First-principles data

[PBEsol+D3] Ga8Se3S5 in P1, neutral point defect Vac(Ga) (site 2 of 8), simulation box of 32 atoms (remark: doubtful: the moment doesn't fit the electron count, so bands are partly filled on this k-mesh): theoretical widest gap near the Fermi level = 0.776 eV, theoretical gap between filled and empty levels = 0.000 eV
[HSE06] NaAgF4 (sodium silver fluoride) in Fmmm, point defect Ca(Na), 1 out of 4 (remark: doubtful: a hybrid seldom loses a moment, so this one has probably kept a false state from its start): theoretical widest gap near the Fermi level = 4.358 eV, theoretical gap between filled and empty levels = 0.000 eV, net spin moment of the cell = 0.058 μB, largest spin moment on one atom = 0.009 μB
[r2SCAN] SrBi2O6 (strontium bismuth oxide) in P-31m, point defect Se(O), 1 out of 18: theoretical widest gap near the Fermi level = 0.776 eV, theoretical gap between filled and empty levels = 0.776 eV; vs measured: undoped SrBi2O6 (P-31m): optical gap 1.93 eV (diffuse reflectance)
[revTPSS] HgAl2SeTe3 in P1, neutral point defect Se(Te) (site 1 of 3), simulation box of 35 atoms: theoretical widest gap near the Fermi level = 1.309 eV, theoretical gap between filled and empty levels = 1.309 eV
[r2SCAN] Fr2NiF6 (francium nickel fluoride) in Fm-3m, neutral point defect H(i), simulation box of 36 atoms: theoretical widest gap near the Fermi level = 1.603 eV, theoretical gap between filled and empty levels = 1.603 eV
[PBEsol] Han purple (BaCuSi2O6) in I4/mmm, neutral point defect Cu(Si), simulation box of 40 atoms: theoretical widest gap near the Fermi level = 2.222 eV, theoretical gap between filled and empty levels = 0.000 eV
[HSE06] HfTiGe2O8 in P2, point defect Si(Ge) (site 1 of 2), 1 out of 8: theoretical widest gap near the Fermi level = 4.354 eV, theoretical gap between filled and empty levels = 4.354 eV
[r2SCAN] zinc-blende GaSb in F-43m, neutral Li interstitial, 32-atom cell: theoretical widest gap near the Fermi level = 0.392 eV, theoretical gap between filled and empty levels = 0.000 eV; vs measured: undoped GaSb (zinc-blende, F-43m): band gap 0.68 eV (direct)
[r2SCAN] Pb2SnS2Se in P1, point defect Cl(Se) (next to 3 Pb and 3 Sn), 1 out of 6: theoretical widest gap near the Fermi level = 0.281 eV, theoretical gap between filled and empty levels = 0.000 eV
[r2SCANh] SiO2 in P1: theoretical widest gap near the Fermi level = 7.387 eV, theoretical gap between filled and empty levels = 7.387 eV; vs measured: SiO2 (amorphous, fused silica): band gap 9.0 eV (298 K)
[HSE06] YSc4In2N7 (yttrium scandium indium nitride) in C2/m: theoretical widest gap near the Fermi level = 1.938 eV, theoretical gap between filled and empty levels = 1.938 eV
[HSE06] hexagonal YGaO3 in P63cm, point defect Hg(Ga), 1 out of 6: theoretical widest gap near the Fermi level = 2.849 eV, theoretical gap between filled and empty levels = 1.269 eV, net spin moment of the cell = 1 μB, largest spin moment on one atom = 0.198 μB
[HSE06] Sc2AlNbO7 (scandium aluminum niobium oxide) in Cm, neutral point defect Vac(O) (site 4 of 5), simulation box of 33 atoms: theoretical widest gap near the Fermi level = 2.892 eV, theoretical gap between filled and empty levels = 2.757 eV
[MS1] NiSe2, Br substituting for Se in a sheet, 5.56% Br: theoretical widest gap near the Fermi level = 0.246 eV, theoretical gap between filled and empty levels = 0.246 eV
[HSE06] RaMn2O3 (radium manganese oxide) in C2/m: theoretical widest gap near the Fermi level = 2.548 eV, theoretical gap between filled and empty levels = 2.548 eV, largest spin moment on one atom = 4.245 μB
[HSE06] β-Y2Si2O7, point defect Ge(O) (site 3 of 3), 14.3% Ge doping: theoretical widest gap near the Fermi level = 2.154 eV, theoretical gap between filled and empty levels = 2.154 eV
[HSE06] InGa3Al2As6 in Pm: theoretical widest gap near the Fermi level = 1.296 eV, theoretical gap between filled and empty levels = 1.296 eV
[PBEsol] MgZn2O3 (magnesium zinc oxide) in I4/mmm, point defect Hg(Zn), 1 out of 10: theoretical widest gap near the Fermi level = 0.754 eV, theoretical gap between filled and empty levels = 0.754 eV; vs measured: MgZn2O3 (alloy, P63mc): band gap 3.99 eV (film, optical transmission)
[DD-r2SCANH] CsK2InCl6 (cesium potassium indium chloride) in R3, point defect Ba(K) (site 2 of 2), 1 out of 6 (remark: doubtful): theoretical widest gap near the Fermi level = 3.447 eV
[HSE06] Te4O9 in R-3: theoretical widest gap near the Fermi level = 3.547 eV, theoretical gap between filled and empty levels = 3.547 eV
[HISS] chalcopyrite AgGaSe2, point defect Pd(Ag), 1 out of 10: theoretical widest gap near the Fermi level = 1.891 eV, theoretical gap between filled and empty levels = 1.891 eV, net spin moment of the cell = 1 μB, largest spin moment on one atom = 0.718 μB; vs measured: undoped AgGaSe2 (I-42d): band gap 1.83 eV (direct)
[HSE06] Pb7HgTe8 (lead mercury telluride) in Pmmm, point defect Al(Pb) (site 2 of 4), 1 out of 14: theoretical widest gap near the Fermi level = 0.229 eV, theoretical gap between filled and empty levels = 0.000 eV
[HSE06] Y3Sc2InN6 in Cm, C substituting for N (next to 2 In, 3 Sc and 1 Y), 1 in 12: theoretical widest gap near the Fermi level = 1.165 eV, theoretical gap between filled and empty levels = 0.000 eV
[DD-r2SCANH] Mg2HgZn2S5 in Cm: theoretical widest gap near the Fermi level = 2.713 eV, theoretical gap between filled and empty levels = 2.713 eV
[DD-RSH-CAM] Ba6HfO8 (barium hafnium oxide) in Fm-3m, point defect Sr(Ba), 1 out of 12: theoretical widest gap near the Fermi level = 5.065 eV, theoretical gap between filled and empty levels = 5.065 eV
[DD-RSH-CAM] MgZn3Se4 (magnesium zinc selenide) in P-43m, point defect Te(Se), 1 out of 16: theoretical widest gap near the Fermi level = 3.093 eV, theoretical gap between filled and empty levels = 3.093 eV
[SCAN+rVV10] BaBiSe3 (barium bismuth selenide) in P-1, neutral point defect Ba(i), simulation box of 30 atoms: theoretical widest gap near the Fermi level = 0.520 eV, theoretical gap between filled and empty levels = 0.520 eV; vs measured: undoped BaBiSe3 (orthorhombic BaBiSe3 type, P212121): band gap 0.9 eV (powder, 300 K, diffuse reflectance)
[r2SCAN-L] NaSrLaBr6 (sodium strontium lanthanum bromide) in P3: theoretical widest gap near the Fermi level = 3.253 eV, theoretical gap between filled and empty levels = 3.253 eV
[DD-RSH-CAM+SOC] LaGaOSe2 in Pca21, neutral point defect Vac(O), simulation box of 40 atoms (remark: doubtful): theoretical widest gap near the Fermi level = 1.013 eV
[HSE06] KSrBr3 in R-3, neutral Sr vacancy, 30-atom cell: theoretical widest gap near the Fermi level = 3.152 eV, theoretical gap between filled and empty levels = 3.152 eV
[evGW@r2SCAN] MgIn2GeO6 in R3, neutral point defect Vac(In) (site 2 of 2), simulation box of 40 atoms: theoretical widest gap near the Fermi level = 1.947 eV
[r2SCAN50] InAlAsSb in P3m1, neutral point defect As(Sb) (next to 4 In), simulation box of 32 atoms: theoretical widest gap near the Fermi level = 2.463 eV, theoretical gap between filled and empty levels = 2.463 eV